Calculated properties

Crystal	Space group	System	Functional	PBE band gap [eV]	experimental value
CoB (cobalt monoboride)	#62	compare: elements	GGA-PBE	0.00	band gap 0 eV (a metal, no gap)
MnLi5N4	#59	compare: mixture	GGA-PBE	0.99	-
AlOF (aluminum oxyfluoride)	#59	compare: mixture	GGA-PBE	5.41	-
SnCuPd	#194	compare: mixture	GGA-PBE	0.00	-
CaSe·2H2O	P4mm	compare: mixture	GGA-PBE	2.98	-
Pb2S3	Pnma	compare: mixture	GGA-PBE	0.00	-
Y3Ag3Sn2Se8	R-3m	compare: mixture	GGA-PBE	0.66	-
C15 CaNi2	Fd-3m	compare: elements	GGA-PBE	0.00	band gap 0 eV (a metal, no gap)
Be3Ni6Si2	#166	compare: mixture	GGA-PBE	0.00	-
CoH3TeO6	#173	compare: mixture	GGA-PBE	1.44	-
rock-salt SnS	Fm-3m	compare: structure	GGA-PBE	0.00	SnS (Pnma): band gap 1.01 eV (powder, diffuse reflectance spectroscopy)
TaThN3	#167	compare: elements	GGA-PBE	0.67	-